First-principles data

Task: estimate the PBE result for Au2PbP2 in No. 63.
Answer: density 10.16 g/cc, avg. NN distance rNN 2.424 Å, lattice parameter a 3.317 Å, lattice constant b 11.53 Å, lattice parameter c 11.33 Å and mean bond length between the P site and its 4 nearest neighbours 2.298 Å
In the lab, it shows a = 3.236, b = 11.371, c = 11.218 Å (X-ray diffraction, on the paper's own axes).

Q: What does r2SCAN give for ScAlN2 in R-3m?
A: The density is 4.227 g/cc and the avg. NN distance rNN is 2.114 Å.

Q: What does PBE give for CdMgSTe in No. 160?
A: The density is 4.170 g/cc, the avg. NN distance rNN is 2.626 Å, the lattice parameter a is 4.354 Å, the lattice parameter c is 21.57 Å and the mean bond length between the Mg site and its 4 nearest neighbours is 2.643 Å.

Task: estimate the PBEsol result for TaNbW2 in No. 12 (C2/m order with 67% unlike pairs).
Answer: density 16.14 g/cc, avg. NN distance rNN 2.751 Å, lattice parameter a 5.571 Å, lattice constant b 9.078 Å, lattice parameter c 5.538 Å and ∠(a, c) of the conventional cell 109.5 deg